CaAlSiN$_{3}$ (space group Cc, No. 9) by LAK → a-axis lattice constant 9.866 angstrom, b lattice parameter 5.661 angstrom, unit cell dimension c 5.053 angstrom, unit cell parameter beta 90.10 deg
fangite (Tl$_{3}$AsS$_{4}$) by SCAN → a-axis lattice constant 9.008 angstrom, b lattice parameter 10.914 angstrom, unit cell dimension c 9.169 angstrom [expt.: a = 8.894, b = 10.855, c = 9.079 Å (diffraction, on the paper's own axes)]
MoOCl$_{2}$ (space group C2/m, No. 12) by RPBE (remark: it relaxed far from the starting structure) → a-axis lattice constant 16.948 angstrom, b lattice parameter 3.801 angstrom, unit cell dimension c 6.646 angstrom, unit cell parameter beta 111.66 deg [expt.: a = 12.721, b = 3.755, c = 6.524 Å (monoclinic NbOCl2-type layered, on the paper's own axes)]
HoIr (space group Pm$\bar{3}$m, No. 221) by DFT-r2SCAN → a-axis lattice constant 3.387 angstrom [expt.: a = 3.383 Å (CsCl type)]
B2 CsCl by rev-vdW-DF2 → a-axis lattice constant 4.097 angstrom [expt.: a = 4.12 Å (cubic CsCl type, quoted experimental value)]
Tl$_{2}$Hg$_{3}$S$_{4}$ (space group C2/c, No. 15) by DFT (LDA) → a-axis lattice constant 11.239 angstrom, b lattice parameter 6.657 angstrom, unit cell dimension c 12.612 angstrom, unit cell parameter beta 115.63 deg
L12 PdAu$_{3}$ (space group Pm$\bar{3}$m, No. 221) by LAK → a-axis lattice constant 4.190 angstrom
inverse Heusler Fe$_{2}$CoSi (space group F$\bar{4}$3m, No. 216) by HSE06+D3 → a-axis lattice constant 5.546 angstrom [expt.: a = 5.64 Å (polycrystal, 295 K, powder X-ray diffraction)]
Ba3Gd2P4S16 (space group Pbcn) by DFT-r2SCAN → a-axis lattice constant 19.315 angstrom, b lattice parameter 10.366 angstrom [expt.: a = 19.127, b = 10.28, c = 12.648 Å (293 K, diffraction, on the paper's own axes)]
Na$_{2}$SO$_{3}$ (space group P$\bar{3}$, No. 147) by r2SCAN+rVV10 → a-axis lattice constant 5.426 angstrom, unit cell dimension c 5.987 angstrom [expt.: a = 5.459, c = 6.165 Å]
orthorhombic YF$_{3}$ (space group Pnma, No. 62) by HSEsol → a-axis lattice constant 6.322 angstrom, b lattice parameter 6.803 angstrom, unit cell dimension c 4.333 angstrom [expt.: a = 6.354, b = 6.854, c = 4.395 Å (diffraction, on the paper's own axes)]
Ru$_{2}$MnGe (space group Fm$\bar{3}$m, No. 225) by HSEsol → a-axis lattice constant 5.927 angstrom [expt.: a = 5.985 Å (L21, 298 K)]